CaTiP2O8 [C2/m], +3.6% biaxial strain in the (100) plane; DFT-HSE06; calculated electronic band gap: 3.99 eV
FeCdGa5 [Ama2], same cell size and shape as FeAl5Cd; DFT (LDA); N(E) within ~0.4 eV of EF: 0.404 states/eV per atom
Al5GaN5As [P1], under biaxial strain of -2.4% in the (001) plane; r2SCAN+D3(BJ)-ATM; average electron effective mass: 0.28 mₑ
V2W2Mo3 [C2/m], under biaxial strain of -0.75% in the (001) plane; DFT-r2SCAN; mean atomic volume: 14.9 Å³ per atom
SeO2 [Pmc21], under biaxial strain of -0.75% in the (100) plane; MACE-MPA-0+D3(BJ) (machine-learned potential); mean atomic volume: 14.6 Å³ per atom; vs measured: unstrained SeO2 (P42/mbc): volume 14.58 Å³/atom (139 K, diffraction)
Mg2Cd3S2Te3 [R3m]; MACE-MPA-0 (machine-learned potential); minimum optical phonon frequency ω_min at the Γ point (imaginary modes negative): 21.42 cm-1
YAlGeO5 [Pbam], +4.5% biaxial strain in the (010) plane; DFT-HSE06; calculated electronic band gap: 5.50 eV
Mo2CrMn3 [R-3m]; PET-OMat-S (machine-learned potential); incompressibility: 253 GPa
UPdAs2 [P4/nmm]; HSE12s; magnetic moment per atom: 0.00 μB per atom
AlGaTe3 [Pmm2]; DFT-HSE06; ΔEf: -0.49 eV atom⁻¹
Ta4RhFe3 [P4/mmm], [100], [001] shear strain component = +1.5%; DFT-PBEsol; magnetic moment per atom: 0.43 μB per atom
V7Mo2 [C2/m]; DFT-PBEsol; mean atomic volume: 13.5 Å³ per atom
Bi2TeO6 [Cmce]; DFT-r2SCAN; directionally averaged hole effective mass (harmonic mean): 2.634 mₑ; median optical transition energy: 7.382 eV
VSn2PtS8 [P2/m]; rev-vdW-DF2; mean atomic volume: 20.5 Å³ per atom
Hf4CN3 [Cmmm], same cell size and shape as Ti4CN3; MS0; N(E) within ~0.2 eV of EF: 0.215 states/eV per atom
FeZnPb2O6 [R3], +3% strain along the [0001] axis, no transverse cell relaxation; DFT-HSE06; calculated electronic band gap: 0.00 eV
C12H11Cl3CoN6 [P-1], at 0.5 GPa; r2SCAN+rVV10; calculated electronic band gap: 1.95 eV
PbI2, free-standing 2D crystal, strained -1% along both in-plane axes; DFT-r2SCAN; ionisation energy: 6.65 eV
ZrNi7 [P-6m2]; DFT-PBEsol; magnetic moment per atom: 0.12 μB per atom
Hf3Zr3PtPd [R3]; optPBE-vdW; N(E) within ~0.2 eV of EF: 1.195 states/eV per atom
Ag3Ga2BiSe6 [C2/m]; DFT-HSE06 (remark: doubtful: it includes the strain energy of another functional's geometry); ΔEf: -0.35 eV atom⁻¹
Zr4Ni5Ag3Sn4 [P-43m]; PET-OMat-S (machine-learned potential); Voigt–Reuss–Hill shear modulus: 23.97 GPa; E_Hill: 67.63 GPa; elastic constant C11: 140.6 GPa; elastic constant C12: 118.7 GPa; elastic constant C44: 40.17 GPa; Poisson's ratio (Hill): 0.410
TaNbB4 [Cmmm]; HSEsol+SOC; N(E) within ~0.4 eV of EF: 0.270 states/eV per atom
ordered GaSe0.5S0.5 [P21/m]; r2SCAN+D3(BJ); a: 6.360 angstrom; unit-cell parameter b: 3.676 angstrom; c: 8.196 angstrom; ρ: 4.504 g/cm3; average distance from each atom to its closest neighbor: 2.365 angstrom; cell angle beta (conventional cell): 105.4 deg